Task: estimate the MACE-MPA-0 (machine-learned potential) result for GaNO$_4$ (space group P3$_1$21).
Answer: cell volume per atom 10.8 Å³/atom

Q: What does PET-OMat-S (machine-learned potential) give for Ni4SiGe3 (space group Pmn21) (-1.5% uniaxial strain along [001])?
A: The cell volume per atom is 13.2 Å³/atom.

Task: estimate the r2SCAN meta-GGA result for SnSe2 (space group I-42d).
Answer: cell volume per atom 32.4 Å³/atom
In the lab, SnSe2 (P-3m1) shows a volume of 25.74 Å³/atom (diffraction).

Q: What does DFT (PBEsol) give for MAX-phase Mo$_2$GaC?
A: The cell volume per atom is 13.0 Å³/atom.

Task: estimate the PBE+D3(BJ) result for Bi$_7$Br$_3$ (space group C2/m).
Answer: cell volume per atom 33.1 Å³/atom

Q: What does r2SCAN meta-GGA give for wolframite-type MgWO$_4$ (space group P2/c) ((100) plane strained biaxially by -0.8%)?
A: The cell volume per atom is 10.8 Å³/atom.
When unstrained MgWO4 (P2/c) is measured, the volume is 11.00 Å³/atom (diffraction).

Task: estimate the SevenNet-0 (machine-learned potential) result for TaVO$_5$ (space group Pmn2$_1$).
Answer: cell volume per atom 13.3 Å³/atom
In experiments on TaVO5 (Pnma), the volume is 16.19 Å³/atom (diffraction).

Task: estimate the PET-OMAD-S+D3(BJ) (machine-learned potential) result for SrGeMoO$_6$ (space group P312) ((11$\bar{2}$0) plane strained biaxially by -0.75%).
Answer: cell volume per atom 12.9 Å³/atom

Task: estimate the PBE+D3(BJ) result for WS$_2$ (space group P6$_3$/mmc) (-1% [11$\bar{2}$0] uniaxial strain).
Answer: cell volume per atom 17.3 Å³/atom
In experiments on unstrained WS2 (P63/mmc), the volume is 17.68 Å³/atom (diffraction).

Q: What does PET-OMat-S+D3(BJ) (machine-learned potential) give for Mo$_4$Te$_3$S$_5$ (space group Cm)?
A: The cell volume per atom is 19.9 Å³/atom.

Q: What does DFT-LDA give for Al$_2$NP (space group R3m) (+1% [1$\bar{1}$00] uniaxial strain)?
A: The cell volume per atom is 14.7 Å³/atom.

Task: estimate the DFT (PBEsol) result for NaNbO$_3$ (space group Amm2) (-3% [010] uniaxial strain).
Answer: cell volume per atom 12.2 Å³/atom
As measured, unstrained NaNbO3 (Pbcm) has a volume of 11.88 Å³/atom (diffraction).

Q: What does PET-OMat-S (machine-learned potential) give for TaNbTe$_5$ (space group Pm)?
A: The cell volume per atom is 36.2 Å³/atom.

Q: What does GFN1-xTB (tight binding) give for InN (space group F-43m)?
A: The cell volume per atom is 17.4 Å³/atom.
In the lab, InN (P63mc) shows a volume of 15.39 Å³/atom (diffraction).

Task: estimate the MACE-MPA-0 (machine-learned potential) result for CdHg$_3$Se$_2$Te$_2$ (space group Pm) ((001) plane strained biaxially by -1.2%).
Answer: cell volume per atom 33.4 Å³/atom

Q: What does DFT-LDA give for Ta$_2$O$_5$ (space group Cmmm) ((001) plane strained biaxially by -1.6%)?
A: The cell volume per atom is 13.2 Å³/atom.
As measured, unstrained Ta2O5 (Pmmm) has a volume of 12.73 Å³/atom (diffraction).

Task: estimate the r2SCAN+D3(BJ) result for Sc$_6$Se$_2$Te$_7$ (space group C2/m).
Answer: cell volume per atom 28.9 Å³/atom

Q: What does DFT (PBEsol) give for LiTaO3 (space group Pnma)?
A: The cell volume per atom is 10.2 Å³/atom.
Measurements on LiTaO3 (R3c) find a volume of 10.57 Å³/atom (293 K, diffraction).

Task: estimate the MS2 result for W$_2$AlC (space group P6$_3$/mmc).
Answer: cell volume per atom 12.9 Å³/atom

Q: What does PET-OMAD-S (machine-learned potential) give for cubic Rb$_3$Bi (space group Fm$\bar{3}$m) (+0.8% [110] uniaxial strain)?
A: The cell volume per atom is 44.2 Å³/atom.

Task: estimate the SevenNet-l3i5 (machine-learned potential) result for WMo$_3$ (space group P2/m).
Answer: cell volume per atom 16.0 Å³/atom

Q: What does PBE+D3(BJ) give for Hf3TiSe8 (space group C2/m)?
A: The cell volume per atom is 23.3 Å³/atom.

Task: estimate the CHGNet 0.3.0 (machine-learned potential) result for MgCdS$_2$ (space group P3m1).
Answer: cell volume per atom 24.7 Å³/atom

Q: What does DFT (PBE) give for Ga$_3$PSb$_2$ (space group Imm2)?
A: The cell volume per atom is 26.6 Å³/atom.